First-principles data

Ni₂CuGa (P4/mmm, tetragonal) by RPA@r2SCAN => energy of formation -0.27 eV per atom
TaCo₄Al₅ (P4/mmm, tetragonal), biaxially strained by +1% in the (001) plane by r2SCAN+rVV10 => volume 12.4 Å³ per atom
krypton (Fm3̄m, cubic), at a pressure of 4 GPa by rVV10 => volume 31.8 Å³ per atom
rock-salt barium oxide, [001]–[110] shear strain: +1.5% by WC (remark: doubtful) => mean electron mass 0.50 electron masses [experiment: unstrained BaO (phase not stated): electron mass = 0.86 m_e (500 to 700 K, polaron, Hall mobility)]
ZrNb2Ti3Ge2Si (Amm2), +2.4% biaxial strain in the (010) plane by SCAN => density of states within about 0.2 eV of the Fermi level 0.331 states/eV per atom
Ta4IrMg3 (Pmmm) by PBEsol (remark: doubtful: it relaxed to a cell whose proportions differ from the given one's by over 8%) => density of states within about 0.2 eV of the Fermi level 0.751 states/eV per atom, shear modulus (Hill average) 53.97 GPa, Young's modulus (Hill average) 143.8 GPa, Poisson's ratio (Hill average) 0.332, longitudinal speed of sound in a polycrystal 4.239 km/s, transverse speed of sound in a polycrystal 2.126 km/s
ordered Cd₀.₂₅Zn₀.₇₅Te (P4̄m2, tetragonal) by HSE06 => computed band gap 2.10 eV
L12 triuranium silicide by HSE06 (remark: doubtful: it includes the strain energy of another functional's geometry) => energy relative to the Fmmm structure 40.39 meV/atom
molybdenum mononitride (P6₃/mmc, hexagonal), +1.6% axial strain in the [11̄00] direction by r2SCAN => mean transverse strain -0.368 %
WCr₁₀ (C2/m, monoclinic) by PET-OMat-S (machine-learned potential) => lowest optical phonon at the zone centre (negative if imaginary) 102.7 cm⁻¹
MgNi₂O₄ (I4₁/a, tetragonal), in the ferromagnetic phase by HSEsol => largest spin moment on one atom 0.849 μB
La₂Bi₂In₂O (I4/mmm, tetragonal) by PBEsol => computed band gap 0.00 eV
MgSc2Ni (P4/mmm) by r2SCAN => lattice constant a 3.190 Å, lattice constant c 7.743 Å, density 3.643 g/cm³, mean distance to the nearest neighbour 2.834 Å
CeCuHf₂N₄ (Cmcm, orthorhombic), biaxially strained by +2.4% in the (001) plane by r2SCAN => net moment 0.09 μB per atom
Cs₂AuH₅ (I4mm, tetragonal), biaxially strained by -1% in the (001) plane by PBEsol+D4 => hole mass (harmonic mean over directions) 1.139 m_e, energy relative to the unstrained cell 0.221 meV/atom, mean in-plane stress, positive in tension -0.168 GPa
MnCoGe (I4mm, tetragonal) by PBEsol+SOC => density of states within about 0.2 eV of the Fermi level 0.754 states/eV per atom, largest spin moment on one atom 2.145 μB, largest orbital moment on one atom, in size 0.026 μB [experiment: MnCoGe (hexagonal Ni2In-type, P63/mmc): ordered moment = 2.4 μB (for Mn, NMR)]
CoFe₇ (Fm3̄m, cubic) by HSE06 (remark: doubtful: the cell is unstable against strain in DFT) => elastic constant C11 -105.0 GPa, elastic constant C12 294.2 GPa, elastic constant C44 -296.2 GPa
Sb7O5F11 (C2), at 2.5 GPa by GW (G₀W₀@HSE06) => computed band gap 5.83 eV
RuCo₈ (I4/mmm, tetragonal) by LDA (remark: doubtful: it includes the strain energy of another functional's geometry) => energy of formation 0.10 eV per atom
Pu₂Pt₂Ga (P4/mbm, tetragonal) by LDA (remark: not the ground state) => volume 19.9 Å³ per atom
Sc₃CrHf₃N₈ (R3̄m, rhombohedral) by MACE-MPA-0 (machine-learned potential) => energy of formation -1.62 eV per atom
Ga5N4Sb (R3m), +1% biaxial strain in the (0001) plane, other dimensions held by rev-vdW-DF2 => density of states within about 0.2 eV of the Fermi level 0.133 states/eV per atom, energy relative to the unstrained cell 2.693 meV/atom, mean in-plane stress, positive in tension 2.986 GPa
SrAl₂P₂ (P6₃/mmc, hexagonal) by PBEsol+D3 => bulk modulus 69 GPa
Rh₅GaAs (P4/mmm, tetragonal), at the lattice parameters of Pt₅GaAs by r2SCAN => reflectance at 589 nm 59.73 %, refractive index at 589 nm 3.191, extinction coefficient at 589 nm 3.759, extinction coefficient at 193 nm 1.669